First-principles data

compound & space group & case & functional & remark & result & experiment \\
\hline
rhombohedral CuGePTe & R3m & - & HSEsol & - & lowest zone-centre optic mode frequency (negative when imaginary) 51.76 cm^-1 & - \\
TaMoN & P4/nmm & - & LDA & - & formation energy -1.05 eV atom⁻¹ & - \\
brookite TiO2 & Pbca & - & r2SCAN+D3(BJ)-ATM & without LO-TO splitting & maximum zone-center phonon frequency (no LO-TO splitting) 866 cm^-1 & TiO2 (P42/mnm): highest zone-centre phonon 828 cm⁻¹ (300 K, polarised Raman) \\
In4N3P & Pm & - & GFN1-xTB (tight binding) & without LO-TO splitting & maximum zone-center phonon frequency (no LO-TO splitting) 422 cm^-1 & - \\
TiV2Mo9 & Immm & - & GGA-PBEsol & - & longitudinal acoustic velocity (polycrystalline average) 6.409 km/s; polycrystalline transverse sound velocity 3.255 km/s; Debye temperature from elastic wave velocities 441.7 K & - \\
orthorhombic NbRbSe3 & Cmc21 & (001) in-plane biaxial strain of +2% & GGA-PBEsol & - & atomic volume 28.4 Å^3/atom & - \\
tetragonal Ga2Fe2YC & P4/mmm & (001) in-plane biaxial strain of +1.5% & r²SCAN & - & cell parameter a 3.886 Å; c-axis lattice parameter 5.446 Å; theoretical density 7.109 g/cm³; mean nearest-neighbor separation 2.240 Å; shortest center-to-vertex distance in the C coordination polyhedron 1.943 Å; longest C bond length in the first coordination shell 1.943 Å & - \\
CaAg2SiSe4 & I222 & - & MACE-MPA-0 (machine-learned potential) & doubtful: it relaxed to a cell whose proportions differ from the given one's by over 8% & formation energy -0.70 eV atom⁻¹ & - \\
orthorhombic PbCd4S3Se2 & Imm2 & - & GGA-PBEsol & - & atomic volume 27.9 Å^3/atom & - \\
monoclinic Sn2Pb2S3Te & Cm & - & r2SCAN+rVV10 & - & formation energy -0.53 eV atom⁻¹ & - \\
monoclinic Ta2ScLaO8 & C2 & (100) in-plane biaxial strain of -3% & r²SCAN & - & atomic volume 12.0 Å^3/atom & - \\
cubic SnGaCu & F-43m & - & rSCAN & - & atomic volume 18.9 Å^3/atom & - \\